Q: What does r²SCAN give for cubic Laves phase NbCr2?
A: The unit-cell parameter a is 6.897 angstrom, the ρ_calc is 7.972 g/cm3, the average nearest-neighbor distance is 2.579 angstrom, the minimum first-shell distance around Cr is 2.439 angstrom and the longest Cr bond length in the first coordination shell is 2.439 angstrom.
When NbCr2 (Fd-3m) is measured, a = 6.99 Å and the density is 7.76 g/cm³.

Q: What does r²SCAN give for Ir3RuO8 (space group Immm, No. 71)?
A: The mean density of states in a window of roughly ±0.4 eV centred on EF is 0.457 states/eV per atom.

Task: estimate the MACE-MPA-0 (machine-learned potential) result for Fe3Co3Ni2 (space group P4mm, No. 99).
Answer: bulk modulus K 193 GPa

Task: estimate the rev-vdW-DF2 result for HfRe2S3Se2Te (space group Cm, No. 8) (-0.8% biaxial strain parallel to (001)).
Answer: average volume per atom 20.2 Å³/atom

Q: What does LAK give for VCd3 (space group Pm-3m, No. 221) (constrained to the NbCd3 lattice)?
A: The magnetization M is 0.80 μB/atom.

Task: estimate the GGA-PBEsol result for NbMn2S6 (space group C2/m).
Answer: mean density of states in a window of roughly ±0.2 eV centred on EF 0.381 states/eV per atom, spin polarisation in the vicinity of the Fermi level -72.14 % and maximum site-projected spin moment 2.907 μ_B

Q: What does MS2 give for YBa2Ag3O6 (space group P4/mmm, No. 123) (under 8 GPa pressure)?
A: The mean density of states in a window of roughly ±0.4 eV centred on EF is 0.101 states/eV per atom.

Q: What does HSE give for CaGa4O7 (space group C2/c)?
A: The calculated VBM–CBM gap is 4.44 eV.

Task: estimate the rSCAN result for hexagonal diamond Sn (space group P63/mmc).
Answer: mean density of states in a window of roughly ±0.2 eV centred on EF 0.029 states/eV per atom

Q: What does r²SCAN give for Cs2CuF4 (space group I4/mmm, No. 139)?
A: The average volume per atom is 18.9 Å³/atom.

Q: What does OFR2 give for NiSi2P3 (space group Cm, No. 8)?
A: The mean density of states in a window of roughly ±0.4 eV centred on EF is 0.310 states/eV per atom.

Q: What does BEEF-vdW give for FeMg6Ge2 (space group P-62m, No. 189) (-1.5% biaxial strain parallel to (11-20))?
A: The mean density of states in a window of roughly ±0.2 eV centred on EF is 0.379 states/eV per atom, the spin polarisation in the vicinity of the Fermi level is -14.95 % and the maximum site-projected spin moment is 2.058 μ_B.

Task: estimate the r²SCAN result for Mg4SSe2Te (space group Ama2).
Answer: formation energy per atom -1.38 eV per atom

Task: estimate the LDA result for SiSe2 (space group I-42d, No. 122) (under 6 GPa pressure).
Answer: calculated direct gap Eg,dir 1.711 eV

Task: estimate the r²SCAN result for Ni3AgInBi (space group P-6m2).
Answer: mean density of states in a window of roughly ±0.2 eV centred on EF 0.541 states/eV per atom

Task: estimate the TM result for TaCo2Al5 (space group I4/mmm, No. 139) (under 6 GPa pressure).
Answer: reflectance R at λ = 589 nm 56.09 %, refractive index at 589 nm 3.830, imaginary part of the refractive index at 589 nm 3.400, refractive index at 193 nm 1.739 and imaginary part of the refractive index at 193 nm 2.683

Task: estimate the PET-OMat-S (machine-learned potential) result for Al2GaPAs2 (space group Imm2) (+2.25% shear strain between [100] and [001]).
Answer: strain energy 1.972 meV per atom and σ_shear 1.226 GPa

Q: What does PBEsol+DMFT give for CuMg3O4 (space group R-3m)?
A: The highest long-lived on-site d-electron moment in the paramagnetic (PM) phase is 0.927 μ_B and the largest instantaneous d-shell moment m_inst is 0.963 μ_B.

Q: What does r²SCAN give for CdZrO3 (space group Pnma, No. 62) (under 5 GPa pressure)?
A: The average volume per atom is 12.4 Å³/atom.

Q: What does EV93 give for BaF2 (space group P63/mmc) (at 16 GPa)?
A: The orientationally averaged effective hole mass (harmonic average) is 2.127 m₀ and the 50th-percentile optical transition energy is 13.43 eV.

Q: What does r²SCAN give for BaVCoP2 (space group I-4m2) (at 3 GPa)?
A: The mean density of states in a window of roughly ±0.2 eV centred on EF is 0.585 states/eV per atom, the spin polarisation in the vicinity of the Fermi level is -31.04 % and the maximum site-projected spin moment is 1.270 μ_B.

Task: estimate the r²SCAN result for Ti3MoSi4C8 (space group R3m, No. 160) (under 1.5 GPa pressure).
Answer: average volume per atom 11.6 Å³/atom

Q: What does GGA-PBEsol give for Sr2TaNO3 (space group Immm, No. 71) (under 2 GPa pressure)?
A: The orientationally averaged effective hole mass (harmonic average) is 0.333 m₀.

Task: estimate the AM05 result for rock-salt MgS (space group Fm-3m, No. 225).
Answer: conduction-band effective mass 0.34 m₀

Task: estimate the HSE result for Li5PTe (space group P4/mmm, No. 123) (remark: doubtful).
Answer: orientationally averaged effective hole mass (harmonic average) 0.495 m₀

Task: estimate the optB88-vdW result for Mo2As2P (space group Cm, No. 8).
Answer: mean density of states in a window of roughly ±0.4 eV centred on EF 0.281 states/eV per atom

Q: What does GFN1-xTB (tight binding) give for 2H-NbSe2 (space group P63/mmc, No. 194)?
A: The mean density of states in a window of roughly ±0.2 eV centred on EF is 1.513 states/eV per atom.

Task: estimate the r2SCAN-L result for V2Pt3S4Se6 (space group P3m1) (remark: doubtful: it includes the strain energy of another functional's geometry).
Answer: formation energy per atom -0.56 eV per atom

Q: What does r2SCAN+rVV10 give for Zr3TiNb2Ge4 (space group Amm2)?
A: The formation energy per atom is -0.81 eV per atom.

Task: estimate the r²SCAN result for VNi (space group P4/mmm, No. 123) (uniaxially strained by +1% along [001], zero transverse strain).
Answer: average nearest-neighbor distance 2.502 angstrom, minimum first-shell distance around Ni 2.502 angstrom and longest Ni bond length in the first coordination shell 2.577 angstrom

Task: estimate the LDA result for Pb2HfNbO6 (space group Fm-3m, No. 225).
Answer: formation energy per atom -2.64 eV per atom

Q: What does HLE17 give for Sr2CrTaO6 (space group Fm-3m) (spins alternating (111) planes)?
A: The maximum site-projected spin moment is 2.902 μ_B.